| Crystal | Symmetry | System | Method | Remark | Result | measured |
|---|---|---|---|---|---|---|
| Rh2Mo | I4/mmm, tetragonal | - | DFT-HSE06 | - | elastic Debye temperature 489.1 K | - |
| Mg2Ca2SiGe | Pmc2_1, orthorhombic | - | DFT-r2SCAN | - | volume 22.9 Å³ per atom | - |
| AgK5As2 | R-3m, rhombohedral | in the unit cell of Rb5AgAs2 | DFT-PBEsol | - | elastic constant C33 32.57 GPa; elastic constant C44 2.60 GPa; Poisson's ratio (Hill average) 0.310; longitudinal speed of sound in a polycrystal 2.587 km/s; transverse speed of sound in a polycrystal 1.357 km/s; elastic Debye temperature 137.8 K | - |
| Ca2Cs4Cl4IBr3 | Amm2, orthorhombic | uniaxial strain ε = -1% along [010] | RS-DDH | doubtful: differences from other cells or methods may come from unequal k-meshes, smearings or other settings | calculated band gap 6.88 eV | - |
| SnGaPt2 | Fdd2, orthorhombic | - | DFT-PBEsol | - | bulk modulus 142 GPa | - |
| MgZrSe2 | P63/mmc | - | SOGGA11 | - | elastic constant C33 159.5 GPa; elastic constant C44 59.75 GPa; Poisson's ratio (Hill average) 0.261; longitudinal speed of sound in a polycrystal 5.225 km/s; transverse speed of sound in a polycrystal 2.974 km/s; elastic Debye temperature 361.1 K | - |
| Zn5STe4 | I-4, tetragonal | - | DD-PBE0 | - | calculated band gap 1.92 eV | - |
| Mg2SiO4 | P-3m1, trigonal | uniaxial strain ε = -2.25% along [1-100] | PET-OMAD-S (machine-learned potential) | - | volume 10.4 Å³ per atom | unstrained Mg2SiO4 (Pnma): volume 10.34 Å³/atom (diffraction) |
| La2CaBa3N4 | Pm, monoclinic | at a pressure of 3 GPa | DFT-r2SCAN | - | volume 24.1 Å³ per atom | - |
| BaGa2B2Se7 | R32 | - | DFT-r2SCAN | - | mean electron mass 0.61 electron masses | - |
| Ga2AgNiZn4 | P4/mmm, tetragonal | - | DFT-r2SCAN | - | density 7.945 g/cm³; mean distance to the nearest neighbour 2.551 Å; lattice constant a 4.782 Å; lattice constant c 5.188 Å; mean distance from the Ag site to its 10 nearest neighbours 2.711 Å | - |
| NbTaO5 | Pm, monoclinic | at a pressure of 2.5 GPa | DFT-r2SCAN | - | volume 13.7 Å³ per atom | - |
| Hg3S2Se | R3m, rhombohedral | - | PET-OMat-S (machine-learned potential) | - | elastic constant C44 13.82 GPa; Poisson's ratio (Hill average) 0.343; longitudinal speed of sound in a polycrystal 3.010 km/s; transverse speed of sound in a polycrystal 1.470 km/s; elastic Debye temperature 161.5 K | - |
| MnSn2Se3S3 | Cm, monoclinic | - | HISS | - | calculated band gap 0.20 eV | - |
| BiInSb2S3Te3 | Cm, monoclinic | Cm site ordering, fraction of unlike pairs = 100% | SevenNet-0+D3(BJ) (machine-learned potential) | - | volume 27.8 Å³ per atom | - |
| Pd4W | I4/m, tetragonal | - | EAM (force field) | without LO-TO splitting | top optical phonon 178 cm⁻¹ | - |